CsAgMn2Cl6 (space group C2/c) / r²SCAN+U+rVV10 / V/N 28 Å³ per atom
CaNi2Pt3 (space group P6/mmm) / r2SCAN / V/N 16 Å³ per atom
NiPt8Ga2 (space group C2/m) / r2SCAN / V/N 15 Å³ per atom
Sc₃BO₆ (space group Cmc2₁) / r2SCAN / V/N 10 Å³ per atom
Ni₃Cu₂Ge (space group Cmmm) / r2SCAN / V/N 11 Å³ per atom
Co₃S₄ (space group C2/m) / r2SCAN / V/N 15 Å³ per atom [lab value: Co3S4 (Fd-3m): volume 14.84 Å³/atom (diffraction)]
Ti₂CrPd₉ (space group P4/mmm) / r2SCAN / V/N 15 Å³ per atom
CsAgMnTe3 (space group P21/m) / r²SCAN+rVV10 / V/N 32 Å³ per atom
Y₂Au₃Ge (space group Pmm2) / r2SCAN / V/N 21 Å³ per atom
Fr₂K₅O₂Br₃ (space group I4/mmm) / r²SCAN+rVV10 / V/N 32 Å³ per atom
MgCoSnF₆ (space group P312) / r²SCAN+U / V/N 14 Å³ per atom
La3Pt3Ga8 (space group C2/m) / r2SCAN / V/N 20 Å³ per atom
Sr₂TiIrO₆ (space group Fm3̄m) / r2SCAN / V/N 12 Å³ per atom
ScCu₂Zn₁₀ (space group Fmmm) / r2SCAN / V/N 14 Å³ per atom
Ca₂YbCu₂O₄Br₂ (space group I4/mmm) / r²SCAN+U+rVV10 / V/N 16 Å³ per atom
Sr₃Au₃Sn (space group C2/m) / r2SCAN / V/N 29 Å³ per atom
BaCa2Ga2 (space group I4/mmm) / r2SCAN / V/N 33 Å³ per atom
Co2V3W(PO4)6 (space group P1) / r²SCAN+U / V/N 12 Å³ per atom
Gd₃MnI₃ (space group P2₁/m) / r²SCAN+rVV10 / V/N 33 Å³ per atom
YRuB (space group P6̄m2) / r2SCAN / V/N 16 Å³ per atom
Mg5In2Sn (space group I4/mmm) / r2SCAN / V/N 22 Å³ per atom
Y₃Fe₄Si₄ (space group I4̄3m) / r2SCAN / V/N 17 Å³ per atom
Sc₃GaS₆ (space group Cmc2₁) / r2SCAN / V/N 20 Å³ per atom
C₇H₇N₅ (space group P2₁/c) / r²SCAN+rVV10 / V/N 10 Å³ per atom